Calculated properties

1. CuAlTeSe in Cc: r2SCAN+rVV10 bulk modulus 66 GPa
2. Cu3Nb2O8 in P-1: r2SCAN+U density 5.59 g/cm³, energy above competing phases 16 meV/atom
3. CaMo2O4 in Fd-3m: r2SCAN+U+rVV10 largest atomic moment 1.76 μB, magnetisation 0.00 T, lead of parallel spins over the best other order -88 meV per magnetic atom
4. AlGeP in P3m1, (11-22) facet: DFT-r2SCAN surface energy 1.1 J/m2
5. W2Al in I4/mmm: DFT-r2SCAN shear modulus 100 GPa, Young's modulus 263 GPa
6. HfNbO4 in I4_1md, (110) facet: DFT-r2SCAN surface energy 1.2 J/m2
7. In2S3 in Cc: GW (G₀W₀@r2SCAN) calculated band gap 2.5 eV; vs measured: In2S3 (I41/amd): band gap = 2.1 eV
8. palmierite-type Pb3V2O8, (0001) facet: r2SCAN+rVV10 ionization energy 5.6 eV
9. TmAgTe2 in P-421m: r2SCAN0 volume 29 Å³/atom
10. Ti2Co3Pt3 in Pmmm, (112) facet: DFT-r2SCAN surface energy 2.1 J/m2
11. LuPdZn in P-62m: DFT-r2SCAN formation energy -0.8 eV/atom
12. Rb2NaTaSe4 in Fddd: DFT-HSE06 calculated band gap 2.8 eV
13. Sr3MnTiO7 in Cmcm: DFT-r2SCAN shear modulus 95 GPa, Young's modulus 237 GPa
14. gamma-TeO2: DFT-r2SCAN shear modulus 29 GPa, Young's modulus 65 GPa; vs measured: TeO2 (P41212): Young's modulus = 45 GPa; TeO2 (tetragonal, P41212): shear modulus = 20.15 GPa (298 K, Hill average from single-crystal constants, ultrasonic pulse)
15. C15b CaMgNi4: r2SCAN+DMFT at 600 K with a fixed double counting, paramagnetic paramagnet's gap by DMFT 0.0 eV, mass enhancement by DMFT 1.47, electronic heat capacity coefficient γ by DMFT, per formula unit 23.0 mJ/(mol K²), largest instantaneous local moment along one axis by DMFT 0.94 μB, paramagnet's largest lasting local moment along one axis by DMFT 0.12 μB
16. Zr5Ge4 in Pnma: DFT-r2SCAN volume 19 Å³/atom
17. K2NaH2IO6·4H2O in P-1: DFT-HSE06 calculated least direct gap 4.70 eV
18. GdPdZn in P-62m: DFT-r2SCAN shear modulus 28 GPa, Young's modulus 76 GPa
19. Heusler Ni2MnSb in Fm-3m: DFT-r2SCAN net magnetic moment 1.1 μB/atom; vs measured: saturation moment per atom = 0.8175 μB (low-temperature magnetization)
20. Na2AuBi in Cmcm: DFT-r2SCAN net magnetic moment 0.0 μB/atom
21. BiInSeS2 in Pnma: DFT-r2SCAN shear modulus 14 GPa, Young's modulus 36 GPa
22. Sc5Te4 in I4/m, (120) facet: DFT-r2SCAN surface energy 0.5 J/m2
23. ZnGaAlO4 in Imma, (110) surface: r2SCAN+rVV10 (remark: may be polar) surface energy 2.3 J/m2
24. LaCo4B in P6/mmm, (11-20) facet: DFT-r2SCAN surface energy 1.8 J/m2
25. Na4Ni5O10 in P-1: r2SCAN+U density 4.70 g/cm³, energy above competing phases 0 meV/atom
26. Ba2OTe in P4/nmm, (001) facet: DFT-r2SCAN surface energy 0.2 J/m2
27. LiAlSeS in Pmm2: AFQMC on cohesion (against r2SCAN+rVV10) correction by AFQMC to the cohesive energy -0.03 eV per atom
28. Zr5ZnPb3 in P6_3/mcm, (11-20) facet: DFT-r2SCAN work function 4.0 eV
29. Sc3NiGe2 in Pnma: DFT-r2SCAN net magnetic moment 0.0 μB/atom
30. NaBO2 in R-3c: DFT-r2SCAN bulk modulus 54 GPa
31. Mn3O4 in I4_1/amd, u: 3.5, double counting: following, bands: pbesol, kelvin: 600: PBEsol+DMFT at 600 K with U = 3.5 eV, paramagnetic paramagnet's gap by DMFT 1.59 eV, paramagnet's largest lasting local moment along one axis by DMFT 4.73 μB, largest instantaneous local moment along one axis by DMFT 4.75 μB
32. Y6Sb5 in C2/m: DFT-r2SCAN formation energy -1.2 eV/atom